With r2SCAN+rVV10, we obtain for AsTeSe3 (space group P2_1/m) a volume of 27.1 Å³ per atom.
With r2SCAN meta-GGA, we obtain for Sr3Al3N5 (space group P-1) a volume of 14.7 Å³ per atom.
Calculations on Y2Ni4ZnSi3 (space group P-4m2) with r2SCAN meta-GGA yield a volume of 14.9 Å³ per atom.
With r2SCAN meta-GGA, we obtain for Hf2C (space group Fd-3m) a volume of 16.5 Å³ per atom.
Calculations on ScTcGe (space group P-62m) with r2SCAN meta-GGA yield a volume of 16.5 Å³ per atom.
With r2SCAN meta-GGA, we obtain for Sc4HfN5 (space group I4/mmm) a volume of 11.4 Å³ per atom.
With r2SCAN meta-GGA, we obtain for ZrNbHgC (space group P-3m1) a volume of 16.9 Å³ per atom.
Calculations on Cd4TeS3 (space group R3m) with HSE06 hybrid DFT yield a volume of 27.7 Å³ per atom.
Calculations on Mg3Te2Se (space group Cc) with r2SCAN+rVV10 yield a volume of 30.7 Å³ per atom.
Calculations on Cu2InGaSe4 (space group I-4) with r2SCAN meta-GGA yield a volume of 23.2 Å³ per atom.
With r2SCAN+rVV10, we obtain for CaInP (space group P4/nmm) a volume of 25.4 Å³ per atom.
With r2SCAN meta-GGA, we obtain for Zn2VO4 (space group P4122) a volume of 10.6 Å³ per atom.
Calculations on AuTl2Bi (space group Cmcm) with r2SCAN+rVV10 yield a volume of 27.0 Å³ per atom.
With r2SCAN+rVV10, we obtain for SrCu2Sb2 (space group P4/nmm) a volume of 22.1 Å³ per atom.
With HSE06 hybrid DFT, we obtain for PbGa2O4 (space group Ama2) a volume of 15.4 Å³ per atom. In the lab, it shows a volume of 15.07 Å³/atom (diffraction).
Calculations on ZnBeSi2N4 (space group Pc) with r2SCAN meta-GGA yield a volume of 9.3 Å³ per atom.
With r2SCAN meta-GGA, we obtain for TiPN3 (space group C2/c) a volume of 9.8 Å³ per atom.
With r2SCAN meta-GGA, we obtain for MgZn2Te3 (space group Imm2) a volume of 30.3 Å³ per atom.
With r2SCAN meta-GGA, we obtain for Sr3Al2Si2 (space group Immm) a volume of 28.0 Å³ per atom. As measured, it has a volume of 26.64 Å³/atom (diffraction).
Calculations on Mg3Pd4Bi (space group R-3m) with DFT (PBEsol) yield a volume of 16.8 Å³ per atom.
Calculations on Sc2Ti6O (space group P-3m1) with r2SCAN meta-GGA yield a volume of 17.0 Å³ per atom.
With HSEsol, we obtain for Ca3MoO6 (space group P21/c) a volume of 12.4 Å³ per atom.
Calculations on DyAlCO (space group R-3m) with r2SCAN+rVV10 yield a volume of 13.3 Å³ per atom.
With r2SCANh, we obtain for Mg3MoN4 (space group Pmn2_1) a volume of 12.7 Å³ per atom.
With r2SCAN+rVV10, we obtain for ZnSnSbP (space group Cc) a volume of 26.4 Å³ per atom.
Calculations on TaVO4 (space group I4_1md) with r2SCAN meta-GGA yield a volume of 11.1 Å³ per atom.
Calculations on MnFeAl (space group P-3m1) (spin polarization neglected) with r2SCAN meta-GGA yield a volume of 11.1 Å³ per atom.
With r2SCAN+rVV10, we obtain for ZnBe3Te4 (space group P-43m) a volume of 23.9 Å³ per atom.
With r2SCAN+rVV10, we obtain for AgHg2InSe4 (space group Cm) a volume of 28.1 Å³ per atom.
With r2SCAN meta-GGA, we obtain for Zr4NiP (space group P4/mcc) a volume of 18.6 Å³ per atom.
Calculations on Pd3Ge (space group I4/mcm) with r2SCAN+rVV10 yield a volume of 14.7 Å³ per atom.
Calculations on Ba2PtAl (space group R3m) with DFT (PBEsol) yield a volume of 36.5 Å³ per atom.